First-principles data

v2-sregTM predicts that GaAl$_3$BN$_5$ (space group Cm, #8) has an electron effective mass of 0.40 electron masses.

hybrid DFT (HSE06) gives ZnSi$_2$O$_5$ (space group C2/c, #15) a calculated band gap of 5.5 eV.

MACE-MPA-0 (machine-learned potential) predicts that Au9AlSn2 (space group P4/mmm) has a volume of 19 Å³ per atom.

hybrid DFT (HSE06) predicts that orthorhombic PbO (+3.6% biaxial strain in (100), no Poisson relaxation) has a calculated smallest direct gap of 3.351 eV. When unstrained PbO (P4/nmm) is measured, the smallest direct gap is 2.84 eV (300 K, optical absorption).

PBEsol+DMFT gives CrGaF$_6$ (space group R-3, #148) (in the unit cell of CrAlF$_6$) a largest lasting moment of a d shell in the paramagnet of 2.940 μB and a largest instantaneous moment of a d shell of 3.022 μB.

hybrid DFT (HSE06) gives Y$_2$S$_2$Te (space group I4/mmm, #139) (remark: doubtful: it includes the strain energy of another functional's geometry) a formation energy of -1.8 eV per atom.

HSE12s gives VHfS$_4$ (space group I-4, #82) (AFM stacking of FM (110) layers) a magnetic moment of 0.0 μB per atom.

DFT (r2SCAN) predicts that TiZr$_2$C$_2$ (space group Immm, #71) has a calculated band gap of 0.0 eV.